First-principles data

TlBiS2 (thallium bismuth disulfide) (R-3m, #166) by DFT-HSE06 -> calculated smallest direct gap 0.917 eV [measured: band gap = 0.4 eV]
AlGa2P2As (Cm, #8) by HSEsol -> calculated smallest direct gap 2.279 eV
Bi2Se3 (R-3c) by LC-ωPBE -> calculated smallest direct gap 5.358 eV [measured: Bi2Se3 (rhombohedral alpha, R-3m): band gap = 0.35 eV]
delafossite silver aluminium oxide (R-3m, #166) by B1WC -> calculated smallest direct gap 4.229 eV
YVO4 (yttrium vanadate) (I41/amd, #141), under +3% shear between [001] and [100] by DFT (LDA) -> calculated smallest direct gap 2.943 eV [measured: unstrained YVO4 (I41/amd): band gap = 3.8 eV]
RbKAgAs (P21/m) by DFT-HSE06 -> calculated smallest direct gap 1.769 eV
NbAu3Te4 (P-43m, #215), under biaxial strain of -3% in the (110) plane by r²SCAN0 -> calculated smallest direct gap 2.480 eV
BSH (P21/m), on the lattice of BSF by r²SCAN+D3(BJ) -> calculated smallest direct gap 3.696 eV
NaBa2AgBr6 (R3), at 2 GPa by DFT-HSE06 -> calculated smallest direct gap 4.215 eV
ordered AlAs0.2Sb0.8 (I-4, #82), under 1 GPa by M06-HF -> calculated smallest direct gap 5.997 eV
Ba2GaO3Cl (P4/nmm), on the lattice of Ba2ScO3Cl by evGW0@r²SCAN -> calculated smallest direct gap 3.496 eV
BaSr2CdTe4 (Cmmm) by DFT-HSE06 -> calculated smallest direct gap 1.777 eV
SnBaS3 (C2/m, #12) by HSEsol -> calculated smallest direct gap 1.566 eV
IrKS2 (P-3m1, #164) by DFT-HSE06 -> calculated smallest direct gap 2.563 eV, hole conductivity effective mass (directional harmonic mean) 0.944 m0
Cd2Zr3O8 (C2/m) by HISS+SOC -> calculated smallest direct gap 5.824 eV
Rb2Ca2SbBi (P4mm, #99) by DFT-r2SCAN -> calculated smallest direct gap 1.788 eV
CdSb-type zinc monoarsenide by r²SCAN+D3(BJ) -> calculated smallest direct gap 1.025 eV
2H-carborundum, uniaxially strained by -0.5% along [11-20] by GFN1-xTB (tight binding) -> calculated smallest direct gap 4.191 eV [measured: unstrained SiC (3C, F-43m): smallest direct gap = 6.0 eV (298 K)]
SnSi5 (P2/m), on the lattice of GeSi5 by revM11 -> calculated smallest direct gap 4.157 eV
ordered GeSe0.5Te0.5 (R3m, #160), uniaxially strained by +1.5% along [1-100] by DFT-HSE06 -> calculated smallest direct gap 1.477 eV
GaAl5SbAs5 (P3m1), -4.5% biaxial strain in the (0001) plane, other dimensions held by TPSSh -> calculated smallest direct gap 1.127 eV, strain energy 57.75 meV/atom, half-trace of the in-plane stress tensor (compression negative) -9.292 GPa
Ca6Se3O2 (C2/m, #12), +1% biaxial strain parallel to (001), zero out-of-plane strain by DFT-HSE06 -> calculated smallest direct gap 1.107 eV
AlGa2In2As5 (Imm2, #44), fixed In2Ga2AlP5 cell by DFT-HSE06 -> calculated smallest direct gap 1.558 eV
Ga3In3Sb5As (P3m1, #156) by HSE12 -> calculated smallest direct gap 0.265 eV